formula, space group, case, theory, result, observed
GdInO3, P6_3cm, -, HSE06, calculated minimum direct energy gap 3.67 eV, -
(201) La2Cu2Sn surface, P4/mbm, -, r2SCAN, specific surface energy 0.85 J/m2, -
In7AlAs8, F-43m, -, r2SCAN, heat of formation -0.41 eV per atom, -
Nb5Ga3, I4/mcm, -, PBEsol, volume per atom 16.4 Å3/atom, volume = 16.78 Å³/atom (diffraction)
PbPr2S4, I-42d, -, r2SCAN+rVV10, calculated density 6.22 g/cm3; formation energy ΔE_cp relative to the most competing phases 12 meV atom⁻¹, "PbPr2S4 (cubic, I-43d): density = 6.33 g/cm³ (X-ray density)"
Zr3Co2In3, P-62m, -, r2SCAN, heat of formation -0.40 eV per atom, -
stannite-type Cu2ZnSiTe4, -, -, "an independent-particle absorption spectrum (r2SCAN+rVV10, shifted to HSE06's gap)", calculated blueshift of the optical absorption onset from the electronic band gap 0.19 eV; Δn at 589 nm 0.510; refractive index at a wavelength of 589 nm 3.53, -
Ba5Ta4O15, P-3m1, -, r2SCAN, maximum directional lattice thermal conductivity at 300 K from the Boltzmann transport equation with r2SCAN 3.80 W/m·K, -
CuHgSeI, Pna2_1, -, r2SCAN+rVV10, calculated density 7.07 g/cm3; formation energy ΔE_cp relative to the most competing phases 14 meV atom⁻¹; cohesive energy of the solid 2.50 eV per atom, -
ordered CdSe0.75S0.25, Pmm2, -, Boltzmann equation in r2SCAN+rVV10, "ratio of coherence conductivity κ_c to total lattice thermal conductivity κ_L at 300 K (BTE with the r2SCAN functional) 1.78 %; r2SCAN Boltzmann-transport lattice thermal conductivity anisotropy (highest/lowest direction) at 300 K 1.19; smallest principal value of the lattice thermal conductivity tensor at 300 K from the Boltzmann transport equation with r²SCAN 5.03 W/m·K; mean ratio of phonon line width to phonon frequency at 300 K (DFT-BTE, r2SCAN) 2.28 %; mean phonon thermal conductivity κ_ph at 300 K calculated using r2SCAN with van der Waals corrections 5.56 W/m·K", -
(11-22) TmRh6Si4 surface, P-6m2, -, r2SCAN, work function Φ 4.34 eV, -
LuPtSi, Pnma, -, "Eliashberg theory (on r2SCAN's linear response, with PBEsol's spin-orbit correction)", "r2SCAN electronic specific heat coefficient γ, including any spin-orbit correction 3.53 mJ/(mol K²); superconducting transition temperature from anisotropic Eliashberg theory in r2SCAN, including any correction for spin-orbit coupling 0.5 K; electron-phonon coupling constant λ 0.43; r2SCAN-based isotropic Migdal–Eliashberg critical temperature corrected for spin-orbit interaction where applicable 0.5 K; r2SCAN London penetration depth λ_L in the clean limit, including any SOC correction 61 nm; ξ_clean (r²SCAN, incl. spin-orbit coupling correction, if any) 1155 nm", -
Li3BiS3, P-31m, -, HSE06, calculated band gap 2.75 eV, -
Cu2ZrAl, P4/mmm, -, r2SCAN, bulk modulus K 119 GPa, -
tetragonal TlInTe2, I4/mcm, -, phonons at Γ and the response to a field (r2SCAN+rVV10), low-frequency dielectric constant used as input to AMSET 30.1; effective polar-optical-phonon (POP) energy 9 meV, -
(110) Zn2As2O7 surface, C2/m, -, r2SCAN, valence band maximum below the vacuum level 8.08 eV, -
MgSiTeO6, P-31c, -, r2SCAN, volume per atom 10.2 Å3/atom, -
Fe6CoAl, R-3m, -, r2SCAN, energy width of the hyperbolic regime 0.00 eV; chroma C* 2; L* colour parameter 78; redness (a*) 1; b* 2; lowest plasma energy ħω_p over all polarisations 4.74 eV, -
Ag2Cu2O3, I4_1/amd, -, r2SCAN, total magnetic moment per atom 0.00 Bohr magnetons per atom, -
(20-21) hcp Mg surface, -, -, r2SCAN, specific surface energy 0.72 J/m2, Mg (P63/mmc): mean surface energy = 0.79 J/m²
BiO2, C2/c, -, r2SCAN, shear modulus 46 GPa; Young's modulus E 115 GPa, -
Ba12In3O4, Im-3, -, r2SCAN+rVV10, energy width of the hyperbolic regime 0.00 eV; chroma C* 1; L* colour parameter 68; redness (a*) -1; b* 0.0; lowest plasma energy ħω_p over all polarisations 1.71 eV, -
HoPtGe, Pnma, -, linear response in r2SCAN, electron-phonon coupling constant λ 0.51, -
Sr2NiSi, R3m, -, r2SCAN, volume per atom 30.6 Å3/atom, -
(122) ordered CdTe0.75Se0.25 surface, Pmm2, -, r2SCAN, specific surface energy 0.28 J/m2, -
Ce2CoSi2, C2/m, -, r2SCAN, calculated density 6.52 g/cm3; formation energy ΔE_cp relative to the most competing phases 59 meV atom⁻¹; cohesive energy of the solid 5.03 eV per atom; electronic density of states at the Fermi level N(E_F) 1.18 per eV per atom, -
Tb2Pt3Al5, Cmc21, -, anisotropic Eliashberg theory in r2SCAN, "T_c (anisotropic Eliashberg, r2SCAN) 1.1 K", -
(22-1) GaCrO3 surface, C2/c, -, r2SCAN+U, valence band maximum below the vacuum level 5.66 eV, -
CaSc2O4, Pnma, -, r2SCAN, calculated density 3.92 g/cm3; formation energy ΔE_cp relative to the most competing phases -17 meV atom⁻¹; cohesive energy of the solid 6.76 eV per atom, density = 3.89 g/cm³
W3P, I-42m, -, "Meep, on r2SCAN", ER of the wire-grid polarizer (WGP) at 365 nm 37.4 dB; wire-grid polarizer transmittance at 365 nm 65 %, -
ZnIn2SnP4, I-4, temperature: 300, r2SCAN, "lattice thermal conductivity along the c axis at 300 K (BTE, r2SCAN) 38.75 W/m·K", -
(130) Tl2Mn3Te6 surface, C2/m, -, r2SCAN, specific surface energy 0.26 J/m2, -